Formula	Symmetry	Case	Theory	Remark	Result	measured
Bi<sub>5</sub>AlHg<sub>2</sub>	Cm, no. 8	on the lattice of Hg2InBi5	GGA-PBEsol	-	average DOS within approximately ±0.2 eV of the Fermi level 0.477 states/eV per atom	-
CdMnS<sub>2</sub>	P-4m2, no. 115	on the lattice of MnCoS2	DFT-LDA	-	magnetization M 0.93 μ_B/atom	-
TiZrMg<sub>2</sub>O<sub>6</sub>	R3, no. 146	-	GLLB-SC	-	theoretical E<sub>g</sub> 6.09 eV	-
PuRh3	Pm-3m	+3.6% biaxial strain in the (111) plane, other dimensions held	PET-OMat-S (machine-learned potential)	without LO-TO splitting	highest phonon wavenumber at q = 0 (without LO–TO splitting) 144 cm-1	-
PbSn<sub>3</sub>In<sub>4</sub>Te<sub>4</sub>	Pm, no. 6	-	r2SCAN+D3(BJ)	-	atomic volume 36.4 Å³ per atom	-
ordered Hf<sub>0.125</sub>Ti<sub>0.875</sub>O<sub>2</sub>	P1, no. 1	-	r²SCAN	-	maximum distance from Ti to its first-shell neighbors 2.105 Å	-
Mn<sub>2</sub>YB<sub>2</sub>	I4/mmm, no. 139	-	GGA-PBEsol	-	average DOS within approximately ±0.2 eV of the Fermi level 0.685 states/eV per atom; spin polarization ratio near the Fermi energy 38.23 %; maximum atom-resolved spin moment 0.872 μB; E<sub>MCA</sub> (positive: easy axis, negative: easy plane) 0.000 meV per atom; K<sub>u</sub> -0.001 MJ/m³; m<sub>L</sub> (most magnetic element) 0.017 μB	-
Ir<sub>2</sub>Ti<sub>3</sub>Ta<sub>3</sub>	R32, no. 155	on the lattice of Zr3Ti3Ir2	HISS	-	theoretical E<sub>g</sub> 0.00 eV	-
PbCr	P2<sub>1</sub>3, no. 198	-	GGA-PBEsol	not the ground state	atomic volume 20.5 Å³ per atom	-
C<sub>4</sub>Te<sub>6</sub>	P2<sub>1</sub>/c, no. 14	-	DFT-LDA	-	theoretical E<sub>g</sub> 0.42 eV	-
GaZn<sub>4</sub>Cu<sub>5</sub>	P4/mmm, no. 123	-	GGA-PBEsol	-	lowest q = 0 optical phonon frequency ν<sub>opt</sub> (minus sign if imaginary) 65.32 cm-1	-
C<sub>8</sub>H<sub>14</sub>O<sub>4</sub>	P1, no. 1	+1% biaxial strain in the (010) plane	rVV10	-	theoretical minimum direct band gap 4.995 eV	-
Re<sub>2</sub>WS<sub>4</sub>Se<sub>2</sub>	P-6m2, no. 187	-	mBEEF	doubtful	magnetization M 0.11 μ_B/atom	-
NaNCO	Cmcm, no. 63	-	r2SCAN+rVV10	-	mass per unit volume 1.959 g/cm^3; avg. NN distance r<sub>NN</sub> 1.513 Å; cell length a 3.385 Å; b-axis length 10.66 Å; unit-cell parameter c 6.108 Å; ⟨d<sub>NN</sub>⟩ (Na site, 2-fold coordination) 2.441 Å	-
Ga<sub>2</sub>Ru	P4/mmm, no. 123	-	HSE	-	atomic volume 16.7 Å³ per atom	-
Sn<sub>6</sub>H<sub>18</sub>F<sub>2</sub>N<sub>2</sub>Pd	C2/m, no. 12	at 1.5 GPa	HSE	-	theoretical E<sub>g</sub> 3.07 eV	-
C<sub>4</sub>H<sub>12</sub>CdI<sub>2</sub>N<sub>4</sub>Se<sub>4</sub>	Fdd2, no. 43	-	rVV10	doubtful	harmonic average of the effective mass of holes over crystal directions 2.082 m_0	-
SnTi<sub>4</sub>Sb	P-6m2, no. 187	-	SevenNet-l3i5 (machine-learned potential)	-	ΔH<sub>f</sub> -0.39 eV per atom	-
AlCoMn	I4mm, no. 107	-	GGA-PBEsol	-	theoretical E<sub>g</sub> 0.00 eV	-
BiAlKH	P3m1, no. 156	-	PET-OMat-S (machine-learned potential)	without LO-TO splitting	highest phonon wavenumber at q = 0 (without LO–TO splitting) 1530 cm-1	-
Mn2Pd5Cu	I4/mmm	-	GGA-PBEsol	-	average DOS within approximately ±0.2 eV of the Fermi level 0.750 states/eV per atom; spin polarization ratio near the Fermi energy 13.17 %; maximum atom-resolved spin moment 3.792 μB	-
SnMnAgTlI<sub>6</sub>	R3, no. 146	-	MS2	-	magnetization M 0.50 μ_B/atom	-
MnPd8	I4/mmm	-1.5% biaxial strain in the (110) plane	HSE12	-	magnetization M 0.81 μ_B/atom	-
Ga<sub>3</sub>Np	P4/mmm, no. 123	+2.25% uniaxial strain along [110]	HSE	not the ground state	average DOS within approximately ±0.4 eV of the Fermi level 0.338 states/eV per atom; maximum atom-resolved spin moment 3.528 μB	unstrained Ga3Np (Pm-3m): ordered moment 1.5 μB (for Np, Mössbauer spectroscopy)
ZnAl2Se4	R-3m	+1% biaxial strain in the (0001) plane	DD-r2SCANH	-	theoretical E<sub>g</sub> 2.37 eV	unstrained ZnAl2Se4 (I-4): band gap 3.5 eV (single crystal, 298 K)
rhombohedral LaCrO3	R-3c, rhombohedral	-	GGA-PBEsol	-	theoretical minimum direct band gap 1.354 eV	LaCrO3 (orthorhombic, Pnma): optical gap 3.4 eV (optical measurement)
Y2Se3	P-3m1	+1.5% shear strain between [1-100] and [0001]	HSE	-	onset of the high-absorption region (α ≥ 10/μm) 2.766 eV; reflectance R at λ = 589 nm 27.83 %; refractive index at 589 nm 3.233; imaginary part of the refractive index at 589 nm 0.001; refractive index at 193 nm 2.079; imaginary part of the refractive index at 193 nm 2.211	-
Sn3ZnO4	Amm2	-	DD-r2SCANH	-	theoretical E<sub>g</sub> 1.69 eV	-
In<sub>4</sub>Ni<sub>4</sub>Co<sub>4</sub>Zr<sub>3</sub>Hf	P-43m, no. 215	-	GGA-PBEsol	-	ΔH<sub>f</sub> -0.35 eV per atom	-
C<sub>4</sub>H<sub>5</sub>N<sub>3</sub>O<sub>5</sub>	P-1, no. 2	-	r2SCAN+D3(BJ)	-	cell length a 6.193 Å; b-axis length 6.834 Å; unit-cell parameter c 8.122 Å; mass per unit volume 1.828 g/cm^3; avg. NN distance r<sub>NN</sub> 1.137 Å; shortest bond length from H to its first coordination sphere 0.972 Å	a = 6.302, b = 6.923, c = 8.233 Å (single crystal, 170 K, single-crystal X-ray diffraction, on the paper's own axes)
Pb<sub>3</sub>Ge<sub>3</sub>Si<sub>2</sub>	R3m, no. 160	-	r²SCAN	-	mass per unit volume 6.737 g/cm^3; avg. NN distance r<sub>NN</sub> 2.565 Å; cell length a 3.872 Å; unit-cell parameter c 51.01 Å; ⟨d<sub>NN</sub>⟩ (Pb site, 4-fold coordination) 3.265 Å	-
Pb3SnS4	Pm-3m	-	PET-MAD-S 1.6 (machine-learned potential)	-	atomic volume 26.3 Å³ per atom	-